Computed values

- SnSi2O6 (C2): DFT-PBE formation energy -2.30 eV/atom
- GaB5N5P (P3m1): GFN1-xTB (tight binding) V/N 10.3 A^3/atom
- InGaN2 (P3m1): DFT-PBE (remark: doubtful: the gap is so narrow that the bands may be inverted) conduction-band effective mass 0.04 m_0
- Cu2GaAlO4 (P2/m): DFT-PBEsol conduction-band effective mass 0.57 m_0
- Ba4GaTaO8 (C2/m), +1.2% uniaxial strain along [100]: DFT-PBE lattice parameter a 14.23 Å, unit-cell parameter b 4.081 Å, length of lattice vector c 8.288 Å, density 6.713 g/cm³, average nearest-neighbor distance ⟨dNN⟩ 2.236 Å, distance from barium to the closest atom in its first coordination shell 2.762 Å
- Mo4SSeTe6 (P3m1), -1.6% biaxial strain in the (0001) plane: DFT (LDA) V/N 21.6 A^3/atom
- Ru5GeSi2 (P2/m): MACE-MPA-0 (machine-learned potential) (remark: without LO-TO splitting) ω_max(Γ) 356 1/cm
- CeB3C3 (R3m), +3% biaxial strain in the (0001) plane, other dimensions held: DFT (r2SCAN) net magnetization 0.13 μB/atom
- Mn3SnC (Pm-3m): optB86b-vdW near-Fermi-level density of states (DOS, window half-width ≈ 0.2 eV) 0.775 states/eV per atom, spin polarisation of the electronic states near the Fermi level -39.06 %, max. atomic spin moment ms 1.060 μ_B; vs measured: ordered moment 2.4 μB (cubic antiperovskite, powder, for Mn, neutron diffraction)
- Sc2InAl3Mg3O12 (Cm), +1% biaxial strain in the (001) plane: PET-OMat-S (machine-learned potential) V/N 11.4 A^3/atom
- Al3P2As (P3m1), +0.75% uniaxial strain along [0001]: MS2 V/N 21.4 A^3/atom
- GaAlSb2 (P-4m2): DFT (r2SCAN) V/N 29.2 A^3/atom
- V5B2Si (I4/mcm), +2.4% uniaxial strain along [100]: DFT (r2SCAN) V/N 11.3 A^3/atom; vs measured: unstrained V5B2Si (I4/mcm): volume 11.38 Å³/atom (diffraction)
- In3B5N8 (Imm2): r2SCAN+D3(BJ) near-Fermi-level density of states (DOS, window half-width ≈ 0.4 eV) 0.139 states/eV per atom
- Ta3SbS10 (Pmm2): SevenNet-l3i5 (machine-learned potential) (remark: doubtful: it relaxed to a cell whose proportions differ from the given one's by over 8%; without LO-TO splitting) ω_max(Γ) 384 1/cm
- B1 AlN: revPBE V/N 8.4 A^3/atom; vs measured: AlN (P63mc): volume 10.43 Å³/atom (diffraction)
- MoSSe (P-6m2), +3.6% shear strain between [1-100] and [11-20]: GFN1-xTB (tight binding) calculated lowest direct bandgap 0.574 eV
- WTaFe2 (Fm-3m): EAM (force field) polycrystalline longitudinal sound velocity 4.807 km/s, polycrystalline shear wave velocity 2.370 km/s, θD^el 331.2 K
- Si (C2/m): modified Tersoff (force field) bulk modulus B 89 GPa; vs measured: Si (Fd-3m): bulk modulus 98 GPa (isothermal)
- Ge5Sn (I-4m2), +1.5% uniaxial strain along [001]: DFT-PBEsol V/N 24.9 A^3/atom
- FeCo3Ni2 (P3m1): DFT-PBEsol max. atomic spin moment ms 2.314 μ_B
- α-rhombohedral B, -3% uniaxial strain along [1-100]: GLLB-SC calculated E_gap 1.50 eV; vs measured: unstrained B (β-rhombohedral, R-3m): band gap 1.5 eV (approximate)
- HgCdSeTe (Pmm2): PET-OMat-S (machine-learned potential) (remark: without LO-TO splitting) ω_max(Γ) 156 1/cm
- PdNi3 (Cmmm): revPBE net magnetization 0.58 μB/atom; vs measured: Ni0.75Pd0.25 (alloy, Fm-3m): saturation moment per atom 0.59 μB